Calculated properties

r²SCAN run on scheelite-type strontium molybdate finished: cell volume per atom = 14.6 A^3/atom [observed: volume = 14.59 Å³/atom (diffraction)]
HSE run on SrAgSi (space group P63/mmc) finished: cell volume per atom = 25.5 A^3/atom
r²SCAN run on chalcopyrite zinc silicon nitride, at 3 GPa finished: cell volume per atom = 10.1 A^3/atom
rigid-ion Morse (force field) run on Sr3Cr2O6 (space group I4/mmm) finished: cell volume per atom = 14.1 A^3/atom
r2SCAN+SOC run on HfTiTa2Ge2 (space group P4mm) finished: cell volume per atom = 17.6 A^3/atom
r²SCAN run on lithium aluminum disulfide (space group P-3m1) finished: cell volume per atom = 15.8 A^3/atom
HSE run on CsAu3S2 (space group P-3m1) finished: cell volume per atom = 32.8 A^3/atom [observed: volume = 28.11 Å³/atom (diffraction)]
GGA-PBEsol run on LaNbS4 (space group P2/c) finished: cell volume per atom = 22.7 A^3/atom
GGA-PBEsol run on W3Fe5 (space group P4/mmm), at 3 GPa finished: cell volume per atom = 12.5 A^3/atom
r2SCAN+D3(BJ)-ATM+SOC run on ZrReSn2S8 (space group C2/m) finished: cell volume per atom = 22.7 A^3/atom
rev-vdW-DF2 run on HgZn4S5 (space group I-4m2) finished: cell volume per atom = 21.3 A^3/atom
r2SCAN+D3(BJ)-ATM run on VTa4NbC6 (space group P-3m1) finished: cell volume per atom = 10.7 A^3/atom